Calculated properties

r2SCAN+U run on iron vanadium oxide (Fe4V3O12) (P1, no. 1) finished: calculated Eg^dir = 0.63 eV
HSE run on potassium arsenide (K7As3) (P6_3/mmc, no. 194) finished: calculated Eg^dir = 0.34 eV, density = 2.34 g/cc, energy above the convex hull of competing phases = 15 meV/atom
r2SCANh run on Ca2LuTaO6 (P21/c) finished: calculated Eg^dir = 5.41 eV, calculated Eg (with SOC) = 5.30 eV, density = 6.94 g/cc, energy above the convex hull of competing phases = -12 meV/atom
HSE06+D3 run on lithium yttrium iodide (Li3YI6) (C2/m, no. 12) finished: calculated Eg^dir = 3.89 eV, density = 4.73 g/cc, energy above the convex hull of competing phases = 7 meV/atom
B3LYP run on SiTeS (I2_12_12_1, no. 24) finished: calculated Eg^dir = 2.54 eV, density = 3.36 g/cc
HSE run on silver copper fluoride (AgCuF5) (C2/c, no. 15) finished: calculated Eg^dir = 2.21 eV
r²SCAN run on zirconium niobium fluoride (ZrNbF8) (Cmmm, no. 65) finished: calculated Eg^dir = 1.52 eV
HSE run on KTaB2O6 (Cc, no. 9) finished: calculated Eg^dir = 5.31 eV, density = 4.08 g/cc, energy above the convex hull of competing phases = -6 meV/atom
r²SCAN run on mercury manganese fluoride (HgMnF4) (I4_1md, no. 109) finished: calculated Eg^dir = 0.29 eV
r2SCAN0 run on elpasolite Cs2KAlF6 (Fm-3m) finished: calculated Eg^dir = 10.60 eV, density = 4.31 g/cc, energy above the convex hull of competing phases = -34 meV/atom
r2SCAN+rVV10 run on LiGa2BrCl6 (P1, no. 1) finished: calculated Eg^dir = 4.59 eV
HSE run on sodium thallium fluoride (NaTlF4) (I4_1/amd, no. 141) finished: calculated Eg^dir = 3.91 eV
r2SCAN+U+rVV10 run on K2NiPdCl6 (Fm-3m) finished: calculated Eg^dir = 1.03 eV
HSE run on barium gold tin selenide (BaAu2SnSe4) (I222, no. 23) finished: calculated Eg^dir = 1.46 eV
HSE run on lithium gallium selenide (Li5GaSe4) (I-42m, no. 121) finished: calculated Eg^dir = 3.11 eV, density = 3.45 g/cc, energy above the convex hull of competing phases = 83 meV/atom; vs experiment: Li5GaSe4 (monoclinic Li5GaS4-type, P21/m): band gap = 3.2 eV (powder, diffuse reflectance spectroscopy)
HSE run on half-Heusler NbRuSb finished: calculated Eg^dir = 2.32 eV